Calculated properties

formula, symmetry, system, measured, theory, remark, result
delafossite CuGaO₂, -, -, density = 6.034 g/cm³ (X-ray), r2SCAN+rVV10, -, crystal density 6.36 g/cm³; energy relative to competing phases -10 meV atom⁻¹; E_coh per atom 4.77 eV per atom
LaScCd, P4/nmm, -, -, r2SCAN meta-GGA, the magnetic order is undecided, net spin moment 0.05 μB per atom
orthorhombic ZnAl₂GeN₄, "Pmn2₁, no. 31", (010)-oriented surface, -, r2SCAN+rVV10, -, ionisation energy 5.52 eV
rhombohedral Ge₃Te₄, "R3̄m, no. 166", (011̄8)-oriented surface, -, r2SCAN+rVV10, -, work function φ 4.61 eV
hexagonal ordered Hf₀.₇₅Zr₀.₂₅, "P6₃/mmc, no. 194", -, -, "Meep, on r2SCAN", -, contrast for dense lines and spaces on the mask 92.8 %; two-pitch best-focus delta of the mask 10.4 nm
CuInSnSe4, I-4, temperature: 300, -, "Boltzmann equation in PET-MAD, on a structure that the potential relaxed and DFT didn't", -, "average lattice thermal conductivity at 300 K from the Boltzmann transport equation with a machine-learned potential 4.50 W m-1 K-1; lattice contribution to the thermal conductivity at 300 K, maximum over all directions (Boltzmann transport, machine-learnt potential) 5.75 W m-1 K-1; κL along the lowest-κ direction at 300 K (MLIP, BTE) 3.87 W m-1 K-1; max-to-min anisotropy ratio of the phonon thermal conductivity at 300 K from BTE calculations with a machine-learned force field 1.49; average isotopically pure lattice thermal conductivity at 300 K (BTE, machine-learning potential) 4.58 W m-1 K-1; mean relative phonon linewidth at 300 K (BTE, machine-learning potential) 1.40 %"
spinel CdSc₂S₄, -, -, -, Boltzmann equation in r2SCAN, -, fraction of the phonon thermal conductivity carried by interband tunneling at 300 K (r2SCAN BTE) 5.09 %; ratio of maximum to minimum directional lattice thermal conductivity at 300 K from the Boltzmann transport equation with the r2SCAN functional 1.00; minimum principal component of κph(300 K) from the BTE at the r²SCAN level 6.78 W m-1 K-1; r2SCAN Boltzmann-equation mean phonon linewidth relative to frequency at 300 K 1.52 %; BTE-calculated mean phonon thermal conductivity κph at 300 K using the r²SCAN functional 6.78 W m-1 K-1; r2SCAN orientationally averaged lattice thermal conductivity κ_lat for 20 nm grains at 300 K 2.11 W m-1 K-1
tetragonal ordered Mg₀.₂₅Hg₀.₂₅Zn₀.₅O, "I4̄2m, no. 121", -, -, r2SCAN meta-GGA, -, largest principal value of the r2SCAN BTE lattice thermal conductivity tensor at 300 K 4.85 W m-1 K-1
Cd2ZnSe3, Cc, "temperature: 300, grain: 20", "Cd2ZnSe3 (alloy, P63mc): thermal conductivity = 2.449 W/(m K) (295 K, photopyroelectric diffusivity and effusivity)", Boltzmann equation in r2SCAN, -, BTE-calculated mean phonon thermal conductivity κph at 300 K using the r²SCAN functional 4.56 W m-1 K-1; minimum principal component of κph(300 K) from the BTE at the r²SCAN level 4.33 W m-1 K-1; ratio of maximum to minimum directional lattice thermal conductivity at 300 K from the Boltzmann transport equation with the r2SCAN functional 1.14; r2SCAN Boltzmann-equation mean phonon linewidth relative to frequency at 300 K 2.24 %; fraction of the phonon thermal conductivity carried by interband tunneling at 300 K (r2SCAN BTE) 3.08 %; r2SCAN orientationally averaged lattice thermal conductivity κ_lat for 20 nm grains at 300 K 1.2 W m-1 K-1
orthorhombic ordered Hf₀.₅Ti₁.₅N, "Amm2, no. 38", -, -, r2SCAN meta-GGA, -, "ħω_p (r²SCAN) 3.80 eV; electrical resistivity of a square nanowire 8 nm wide at 300 K (r2SCAN) 20.7 μΩ cm; Ziman resistivity ρe-ph at T = 77 K (r²SCAN) 2.26 μΩ cm; τ_Drude (300 K, r2SCAN) 12.0 fs; r2SCAN relative temperature coefficient of the electron-phonon resistivity, d(ln ρ)/dT, at 300 K 0.439 % per K; ratio of the resistivity along the least conductive direction to that along the most conductive 3.38"
tetragonal BaZnBiAs, "I4/mmm, no. 139", (114)-oriented surface, -, r2SCAN+rVV10, -, surface energy per unit area 0.69 J m-2
rhombohedral Sc₄GeS₃, "R3̄m, no. 166", spin-orbit: if heavy, -, linear response in r2SCAN, -, electron-phonon mass enhancement parameter λ 0.51
tetragonal ordered NaIn₀.₅Al₀.₅Te₂, "I4̄, no. 82", -, -, HSE06 hybrid DFT, -, "phonon thermal conductivity along a at 300 K from the BTE with HSE06 force constants 0.97 W m-1 K-1; κph,b (300 K, HSE06 BTE) 0.97 W m-1 K-1; c-axis κl at T = 300 K obtained by solving the BTE at the HSE06 level 0.92 W m-1 K-1; MFP below which phonons contribute 50% of κ_lat at 300 K (HSE06, BTE) 27.2 nm; mean phonon thermal conductivity κph at 300 K for isotopically pure material (Boltzmann transport, HSE06) 0.96 W m-1 K-1; fraction of the scattering of heat-carrying phonons arising from four-phonon (4ph) processes in an HSE06 Boltzmann transport calculation at 300 K 22.5 %"
monoclinic LiV(HAsO₄)(AsO₄), "Pc, no. 7", element: O, -, "harmonic phonons (r2SCAN+U, with PBEsol+U's Born charges)", -, one-dimensional root-mean-square displacement of oxygen at 0 K from r2SCAN+U 0.0611 Å; one-dimensional root-mean-square displacement of oxygen at 298 K from r2SCAN+U 0.104 Å
orthorhombic InAl₂P₃, "Cmc2₁, no. 36", -, -, r2SCAN meta-GGA, -, modulus of elasticity in shear 44 GPa; Young's modulus E 113 GPa
orthorhombic La₂NiSb, "Pnma, no. 62", -, -, r2SCAN meta-GGA, -, bulk modulus 55 GPa